Calculations on BaCuB2O5 in C2 with r2SCAN+D3 yield a calculated band gap Eg of 1.6 eV.
With r2SCAN0, we obtain for Na2O in Fm-3m a calculated band gap Eg of 4.7 eV.
With HSE06+D3, we obtain for cubic perovskite caesium calcium chloride a calculated band gap Eg of 6.9 eV.
Calculations on OsTe2 in Pa-3 with rev-vdW-DF2 yield a calculated band gap Eg of 0.0 eV.
Calculations on beryllonite (NaBePO4) in P21/c with B3LYP yield a calculated band gap Eg of 7.8 eV.
Experiment gives BiTeI (P3m1) a band gap of 0.38 eV (trigonal layered ambient-pressure phase). With HSE06 with spin-orbit coupling, we obtain for BiTeI in P3m1 (on the r2SCAN+rVV10 structure) a calculated band gap Eg of 0.4 eV.
Calculations on alpha-manganese monosulfide in No. 225 (single point on the r2SCAN geometry) with HSE06 yield a calculated band gap Eg of 2.9 eV.
In experiments on In2HgTe4 (I-4), the band gap is 0.86 eV (defect chalcopyrite (uncertain), 298 K). Calculations on defect chalcopyrite In2HgTe4 (based on the r²SCAN-rVV10 crystal structure) with CAM-B3LYP yield a calculated band gap Eg of 3.5 eV.
Experiment gives MoN (P63mc) a band gap of 0 eV (hexagonal, ordered, a metal, no gap). With B3LYP, we obtain for delta-MoN in P63mc a calculated band gap Eg of 0.0 eV.
Experiment gives Sr2CaWO6 (P21/c) an optical gap of 3.6 eV (at room temperature, from the onset of optical absorption). With HSE06, we obtain for monoclinic strontium calcium tungsten oxide Sr2CaWO6 in No. 14 a calculated band gap Eg of 4.7 eV.
With PBE0, we obtain for hexagonal tricesium arsenide (Cs3As) in No. 185 a calculated band gap Eg of 1.0 eV.
Calculations on monoclinic tantalum(III) chloride (TaCl3) in No. 12 with AM05 (remark: it relaxed far from the starting structure) yield a calculated band gap Eg of 0.3 eV.
With r2SCAN, we obtain for lawsonite (CaAl2Si2O7(OH)2·H2O) in No. 63 a calculated band gap Eg of 6.1 eV.
Experiment gives Cs2HgSe2 (Pbam) an optical gap of 2.9 eV (powder, diffuse reflectance onset). Calculations on Cs2HgSe2 in Pbam (on the r2SCAN+rVV10 structure) with LC-ωPBE yield a calculated band gap Eg of 7.6 eV.
As measured, InNd4SbS9 (tetragonal) has a band gap of 2.12 eV. Calculations on tetragonal InNd4SbS9 in No. 96 with r2SCANh (remark: 4f levels left out) yield a calculated band gap Eg of 3.2 eV.
Measurements on BaCuSeF (P4/nmm) find a band gap of 3.0 eV (P4/nmm, 298 K, bulk, undoped). Calculations on BaCuSeF in P4/nmm (on the r2SCAN structure) with DD-r2SCANH with spin-orbit coupling yield a calculated band gap Eg of 2.9 eV.
In experiments on ZnSc2S4 (Fd-3m), the band gap is 2.07 eV (powder, diffuse reflectance). With an optimally tuned hybrid with spin-orbit coupling, we obtain for cubic zinc scandium sulfide ZnSc2S4 in No. 227 (single point on the r2SCAN geometry) a calculated band gap Eg of 2.0 eV.
Calculations on monoclinic PrCOB (Ca4PrO(BO3)3) in No. 8 with HSEsol (remark: 4f levels left out) yield a calculated band gap Eg of 6.0 eV.
As measured, AgIO3 (Pca21) has a band gap of 3.4 eV (approximate value). With HSE06, we obtain for AgIO3 in Pca21 (on the r2SCAN+rVV10 structure) a calculated band gap Eg of 3.8 eV.
Calculations on manganese(II) aluminate spinel in No. 227 with revPBE yield a calculated band gap Eg of 2.3 eV.
Measurements on Zn2BaAs2 (tetragonal ThCr2Si2-type (beta), I4/mmm) find a band gap of 0.23 eV (ceramic, four-probe dc conductivity). Calculations on α-Zn2BaAs2 in No. 62 (single point on the r2SCAN geometry) with HSE06 yield a calculated band gap Eg of 0.8 eV.
As measured, LiYF4 (I41/a) has a band gap of 10.48 eV. With HSE06, we obtain for tetragonal lithium yttrium fluoride a calculated band gap Eg of 10.3 eV.
With revPBE+D3, we obtain for orthorhombic Pb4V2O21Se6 in No. 43 (remark: D3 may have made this false) a calculated band gap Eg of 2.3 eV.
Experimentally, CsDyZnTe3 (Cmcm) has a band gap of 2.12 eV (approximate value). Calculations on CsDyZnTe3 in Cmcm with r2SCAN+rVV10 (remark: 4f levels left out) yield a calculated band gap Eg of 1.7 eV.
As measured, KF (Fm-3m) has a band gap of 10.7 eV (rocksalt). With vdW-DF-cx, we obtain for cubic potassium fluoride (KF) in No. 225 a calculated band gap Eg of 6.4 eV.
Calculations on NaH in Fm-3m with r2SCAN yield a calculated band gap Eg of 4.4 eV.
In experiments on Cr7C3 (hexagonal, P63mc), the band gap is 0 eV (metallic, no gap). Calculations on orthorhombic heptachromium tricarbide (Cr7C3) in No. 62 with optB88-vdW yield a calculated band gap Eg of 0.0 eV.
In the lab, Ga4Pb4GeS12 (P-421c) shows a band gap of 2.28 eV (optical absorption edge). With HISS, we obtain for tetragonal Ga4Pb4GeS12 in No. 114 (single point on the r2SCAN geometry) a calculated band gap Eg of 3.4 eV.
Measurements on Be2SiO4 (R-3) find a band gap of 8.5 eV (single crystal, 300 K, estimate from VUV reflection and luminescence excitation spectra). With HSE06, we obtain for phenacite (beryllium orthosilicate) a calculated band gap Eg of 7.9 eV.
With HSEsol, we obtain for CdI2-type titanium(II) chloride a calculated band gap Eg of 2.3 eV.
Experiment gives ZrNiSn (F-43m) a band gap of 0.5 eV (half-Heusler, single crystal, angle-resolved photoemission spectroscopy). With HISS, we obtain for half-Heusler zirconium nickel stannide in No. 216 (single point on the r2SCAN geometry) a calculated band gap Eg of 0.5 eV.
Measurements on CdSr2Ge2OS6 (P-421m) find a band gap of 3.62 eV (tetragonal). With r2SCANh, we obtain for melilite-type CdSr2Ge2OS6 (single point on the r2SCAN geometry) a calculated band gap Eg of 3.6 eV.